First-principles data

| formula | space group | case | theory | volume [Å³ per atom] | measured |
|---|---|---|---|---|---|
| GaAl2PAs2 | P3m1 | external pressure of 1 GPa | GGA-PBEsol | 21.7 | - |
| Co2HfSi2 | I4/mmm | biaxially strained by -0.75% in the (100) plane | r²SCAN | 12.9 | - |
| Pb5Sb2OTe | P4/mmm | - | HSE | 30.2 | - |
| Ca2AgAu3In2 | P-4m2 | - | GGA-PBEsol | 20.6 | - |
| Au2InGaS4 | I-4 | - | GGA-PBEsol | 22.1 | - |
| SrCaSc4O8 | F-43m | +1.5% biaxial strain in the (110) plane | GGA-PBEsol | 13.7 | - |
| TlF | P4/nmm | - | LDA | 18.8 | volume = 21.91 Å³/atom (diffraction) |
| NbAuAl | P63/mmc | - | r²SCAN | 16.7 | - |
| HfIr2Ga | I4/mmm | -0.8% biaxial strain in the (001) plane | TM | 15.2 | - |
| Cu2InGaTe4 | I-4 | - | r2SCAN+D3(BJ) | 30.0 | - |
| Mo3SSe5 | P3m1 | - | r2SCAN+rVV10 | 20.1 | - |
| SnSe2 | R3m | - | r2SCAN+D3(BJ) | 25.0 | SnSe2 (P-3m1): volume = 25.73 Å³/atom (diffraction) |
| AgI3 | R-3m | - | PET-MAD-S 1.6 (machine-learned potential) | 40.0 | - |
| SnCoGe | F-43m | - | SOGGA | 16.6 | - |
| WCu5 | R32 | - | EAM (force field) | 12.6 | - |
| CaCuAl4Ge2 | R-3m | - | GGA-PBEsol | 19.0 | - |
| PbRhCl6 | R-3m | - | r²SCAN | 31.7 | - |
| LiYCl4 | C2/m | +2% [010] uniaxial strain | HSE06+D3 | 26.0 | - |
| B4AsSb3 | R3m | - | GGA-PBEsol | 16.8 | - |
| AlNi | Cmmm | - | SevenNet-0 (machine-learned potential) | 14.0 | AlNi (Pm-3m): volume = 11.96 Å³/atom (diffraction) |
| SrCdWMoO8 | I-4 | - | r²SCAN | 13.5 | - |
| Y6InBiO2 | Fm-3m | -0.5% [110] uniaxial strain | GGA-PBEsol | 21.2 | - |
| KLaTi2O6 | Imm2 | - | MACE-MPA-0+D3(BJ) (machine-learned potential) | 11.9 | - |
| BaAu2Cu3 | P6/mmm | - | r2SCAN+SOC | 19.0 | - |
| Mg2NiAg | P4/mmm | - | SCAN+rVV10 | 15.4 | - |
| Ta5W | P-1 | - | HISS | 17.7 | - |
| Mg4SnSe2Te3 | R3m | biaxially strained by -1% in the (0001) plane | GGA-PBEsol | 24.4 | - |
| YAgSe2 | C2/m | biaxially strained by -0.5% in the (010) plane | GGA-PBEsol | 24.6 | - |
| Al3InPAsSb2 | Cm | - | HSE | 26.6 | - |
| MgSe2 | Pnnm | - | GGA-PBEsol | 22.8 | - |
| Ti2Ag | I4/mmm | - | PET-OMAD-S (machine-learned potential) | 16.5 | - |
| Mg2In3GaO8 | R-3m | biaxially strained by -1.2% in the (11-20) plane | MACE-MPA-0 (machine-learned potential) | 12.4 | - |